Simulation summary

v2-sregTM run on tetragonal BaPbHfNbO₆ in P4/nmm finished: density of states within about 0.4 eV of the Fermi level = 0.332 states/eV per atom
DFT (r2SCAN) run on monoclinic K₃Rb₃H₄Cl₂ in C2 finished: energy of formation = -0.91 eV/atom
SCAN run on purple plague (AuAl₂) in Fm3̄m, biaxial ε_∥ = -1%, (111) plane finished: volume = 17.5 Å³/atom; vs measured: unstrained AuAl2 (Fm-3m): volume 18.00 Å³/atom (diffraction)
sX-LDA run on trigonal Ti₃Si₅C₈ in P3m1 finished: calculated band gap = 1.26 eV
DFT (PBEsol) run on MgCd4S4Se in Imm2 finished: lowest optical phonon at the zone centre (negative if imaginary) = 37.64 cm⁻¹
DFT (PBEsol) run on tetragonal barium osmium arsenide Ba₂OsAs₂ in I4/mmm finished: volume = 30.4 Å³/atom
PET-MAD-S 1.6 (machine-learned potential) run on CdHgZn2S4 in I-42m finished: energy of formation = -0.76 eV/atom
GFN1-xTB (tight binding) run on rhombohedral lead magnesium selenide Pb₃MgSe₄ in R3̄m finished: lowest optical phonon at the zone centre (negative if imaginary) = -25.73 cm⁻¹